Formula, Space group, measured, Method, Average volume per atom [Å³/atom]
MnSi, Pm-3m, MnSi (P213): volume 11.82 Å³/atom (diffraction), MS-PBEl, 10.6
rhombohedral KI2, R-3m, -, PBEsol, 54.1